{"formula": "Ho2O3(0001) slab", "sg": "P-3m1", "case": "11.5 Å thin film", "xc": "DFT (PBEsol)", "remark": "not the ground state", "magnetic moment [μB per atom]": 1.60}
{"formula": "Ti4InSiC2", "sg": "P-6m2", "xc": "vdW-DF2", "remark": "doubtful: it includes the strain energy of another functional's geometry", "formation energy [eV atom⁻¹]": -0.62}
{"formula": "NiO2", "sg": "P63mc", "case": "sheet, layer count 3", "xc": "rVV10", "ionisation energy [eV]": 8.09}
{"formula": "LaRuFeSi2", "sg": "I-4m2", "xc": "MACE-MPA-0 (machine-learned potential)", "remark": "without LO-TO splitting", "maximum zone-center phonon frequency (no LO-TO splitting) [cm-1]": 369}
{"formula": "Mo3ReSe8", "sg": "Imm2", "case": "arsenic replacing selenium (As(Se)) (site 4 of 4), 1 in every 16 substituted", "xc": "r2SCAN+D3(BJ)", "DOS within ~0.4 eV of EF [states/eV per atom]": 0.203}
{"formula": "HgZn2S2Se", "sg": "R3m", "case": "neutral Zn-on-Hg antisite, 24-atom cell, from the pure elements", "xc": "DFT (PBEsol)", "E_form [eV]": -1.24}
{"formula": "IrInO4", "sg": "P21/c", "case": "(001) surface, 10.5 Å film", "xc": "r2SCAN meta-GGA", "calculated E_gap [eV]": 0.00}
{"formula": "CrNbCN", "sg": "P4/mmm", "case": "hydrogen replacing nitrogen (H(N)), 1 in every 8 substituted", "xc": "PBEsol+DMFT", "largest paramagnetic-state d-shell local moment at long times [Bohr magnetons]": 2.602, "max. instantaneous d moment [Bohr magnetons]": 3.031}
{"formula": "Sr6IrRhC6P4N2", "sg": "Pm", "xc": "N12", "remark": "doubtful: the gap is so narrow that the bands may be inverted", "electron effective mass [m_e]": 1.82}
{"formula": "AuAsTe", "sg": "P21/c", "case": "(001) surface, 12.9 Å film", "xc": "DFT (PBEsol)", "vacuum work function [eV]": 4.97}
{"formula": "LaAlTa2O8", "sg": "Cm", "case": "neutral oxygen vacancy (V(O)) (site 4 of 8), supercell of 48 atoms", "xc": "r2SCANh", "calculated width of the largest electronic gap close to EF [eV]": 2.902, "calculated HOMO-LUMO gap [eV]": 1.153, "total magnetization of the cell [Bohr magnetons]": 2, "largest local spin magnetic moment μ_spin [Bohr magnetons]": 0.506}
{"formula": "Sr2Pt2Pd2P3", "sg": "I-4m2", "xc": "PET-MAD-S 1.6 (machine-learned potential)", "formation energy [eV atom⁻¹]": -1.04}
{"formula": "Hf2Co3Si4(001) slab", "sg": "P21/c", "case": "7.2 Å thin film", "xc": "DFT (PBEsol)", "DOS within ~0.2 eV of EF [states/eV per atom]": 0.721}
{"formula": "RhPdZnGa", "sg": "P4mm", "case": "neutral Pd-on-Zn antisite, 32-atom cell, from the pure elements", "xc": "r2SCAN meta-GGA", "E_form [eV]": 0.70}
{"formula": "USbTe", "sg": "P4/nmm", "xc": "DFT (PBEsol)", "volume per atom [Å^3/atom]": 26.5, "experiment": "volume = 28.15 Å³/atom (diffraction)"}
{"formula": "Sc2Rh4ZnAgB", "sg": "I4mm", "xc": "HSE06 hybrid DFT", "B0 [GPa]": 163}
{"formula": "BaMgZnGa2", "sg": "I-4m2", "case": "aluminum replacing gallium (Al(Ga)), doped with 25% aluminum", "xc": "DFT (PBEsol)", "DOS within ~0.4 eV of EF [states/eV per atom]": 0.507}
{"formula": "IrSi(010) slab", "sg": "P21/c", "case": "6.8 Å thin film", "xc": "DFT (PBEsol)", "vacuum work function [eV]": 4.86, "experiment": "IrSi (Pnma): work function = 5.08 eV (photoemission in UHV)"}
{"formula": "MgAg6Bi", "sg": "P-6m2", "case": "indium replacing magnesium (In(Mg)), 1 in every 6 substituted", "xc": "r2SCAN+SOC", "DOS within ~0.4 eV of EF [states/eV per atom]": 0.307}
{"formula": "Sc5Al3Ir4Co2Ni2", "sg": "Pm", "xc": "SevenNet-0 (machine-learned potential)", "shear modulus (VRH average) [GPa]": 26.80, "VRH-averaged elastic modulus E [GPa]": 76.23, "maximum zone-centre vibrational frequency of the computational cell [cm-1]": 282.6, "ν_VRH": 0.422, "aggregate compressional wave velocity VP [km s⁻¹]": 4.688, "S-wave velocity of the polycrystalline material [km s⁻¹]": 1.720}
{"formula": "NbPd4", "sg": "I4/m", "xc": "DFT-LDA", "remark": "doubtful: it includes the strain energy of another functional's geometry", "formation energy [eV atom⁻¹]": -0.36}
{"formula": "Ca2LaSbO6(001) slab", "sg": "P21/c", "case": "8.2 Å thin film", "xc": "HISS+SOC", "remark": "doubtful: the cells may differ in a second way, such as a distortion that only some of them made, so their differences needn't come from the stated change", "ionisation energy [eV]": 6.26}
{"formula": "Al4InGaN2As4", "sg": "Cm", "xc": "DFT (PBEsol)", "formation energy [eV atom⁻¹]": -0.27}
{"formula": "SnAs", "sg": "I4mm", "xc": "WC", "DOS within ~0.2 eV of EF [states/eV per atom]": 0.266, "average vF [10⁵ m/s]": 13.31}
{"formula": "MgScZr(100) slab", "sg": "I4mm", "case": "8.0 Å thin film", "xc": "r2SCAN meta-GGA", "vacuum work function [eV]": 3.14}
{"formula": "TiNb2Ga2", "sg": "P4/mbm", "case": "tantalum replacing titanium (Ta(Ti)), 1 in every 6 substituted", "xc": "SevenNet-l3i5 (machine-learned potential)", "ΔE_sub [eV]": 0.12}
{"formula": "Pb2AlTaO6", "sg": "R-3", "case": "neutral aluminum vacancy (V(Al)), 40-site supercell, all Δμ = 0 relative to the elemental phases", "xc": "BLYP", "remark": "doubtful: it includes the strain energy of another functional's geometry", "E_form [eV]": 12.16}
{"formula": "MgFe2", "sg": "Fd-3m", "case": "neutral magnesium vacancy (V(Mg)), supercell of 24 atoms", "xc": "r2SCAN meta-GGA", "average outward displacement of the defect's nearest neighbors [Å]": -0.001, "largest displacement of a host atom [Å]": 0.043}
{"formula": "VNiGa", "sg": "P63/mmc", "xc": "HSEsol+SOC", "calculated E_gap [eV]": 0.00}
{"formula": "AgBrCl", "sg": "Cm", "case": "sheet, layer count 3", "xc": "HSE06+D3(BJ)", "calculated E_gap [eV]": 0.00}
{"formula": "Cd2Au2InSn", "sg": "P-4m2", "xc": "MS-PBEl", "calculated E_gap [eV]": 0.00}
{"formula": "FePd2O6", "case": "platinum replacing palladium (Pt(Pd)) in a sheet, 1 in every 8 substituted", "xc": "MS-B86bl", "remark": "doubtful", "vacuum work function [eV]": 6.92}